Calculated properties

AlVNb$_{2}$O$_{8}$ (Cm, #8) | r²SCAN | total magnetic moment per atom: 0.17 μ_B/atom
Hf$_{2}$TaGe$_{6}$ (C222, #21) | optPBE-vdW | density of states within about 0.4 eV of the Fermi energy: 0.310 states/eV per atom
CsF$_{2}$ (I4/mmm, #139), (001) slab, d$_{slab}$ = 14.2 Å | r²SCAN+SOC | IP: 7.44 eV
IrRh$_{3}$ (I4/mmm, #139), (100) slab, d$_{slab}$ = 7.6 Å | MS-B86bl (remark: doubtful: it includes the strain energy of another functional's geometry) | surface energy γ: 2.89 J/m2
IrAg2CuAl4 (P3m1), (11-20) surface, 8.4 Å film | HSE06 (remark: doubtful: the cells may differ in a second way, such as a distortion that only some of them made, so their differences needn't come from the stated change) | work function Φ: 4.48 eV
HfO$_{2}$ (Pmn2$_{1}$, #31), (100) slab, d$_{slab}$ = 6.8 Å | HSE06 (remark: doubtful: two programs disagree under PBEsol) | theoretical min. direct gap: 5.063 eV [expt.: bulk HfO2 (monoclinic, P21/c): smallest direct gap = 5.61 eV (powder, 300 K, diffuse reflectance)]
β-BiFeO$_{3}$ (Pnma, #62), (100) slab, d$_{slab}$ = 5.5 Å | r²SCAN (remark: not the ground state) | IP: 5.15 eV
Re$_{6}$Fe$_{6}$AlGa$_{3}$ (Fmm2, #42) | r²SCAN | mass per unit volume: 12.97 g/cc | mean nearest-neighbour distance: 2.587 Å | cell length a: 6.303 Å | cell length b: 8.235 Å | unit-cell edge length c: 16.66 Å | mean nearest-neighbour (NN) distance of gallium for a coordination number of 14: 2.774 Å
Cd$_{2}$Sn$_{2}$PSb$_{3}$ (C2, #5), Bi substitutional on Cd, 8.33% Bi substitution | r²SCAN | cell length a: 14.06 Å | cell length b: 6.492 Å | unit-cell edge length c: 6.417 Å | mean dopant–neighbour distance over the 4 closest atoms: 2.981 Å | volumetric strain based on volume per atom: 1.600 %
Mg$_{2}$CdHgSe$_{4}$ (P3m1, #156), (11$\bar{2}$0) slab, d$_{slab}$ = 8.6 Å | N12 (remark: doubtful: it includes the strain energy of another functional's geometry) | surface energy γ: 0.24 J/m2
La$_{2}$Pt$_{5}$Zn$_{5}$ (Pmmm, #47), neutral Pt vacancy defect (next to 4 Pt and 4 Zn), 24 atoms/cell | MGGAC | density of states within about 0.4 eV of the Fermi energy: 0.448 states/eV per atom
ScBi$_{2}$S$_{4}$Cl (C2/m, #12), (010) slab, d$_{slab}$ = 9.8 Å | GGA-PBEsol | surface energy γ: 0.69 J/m2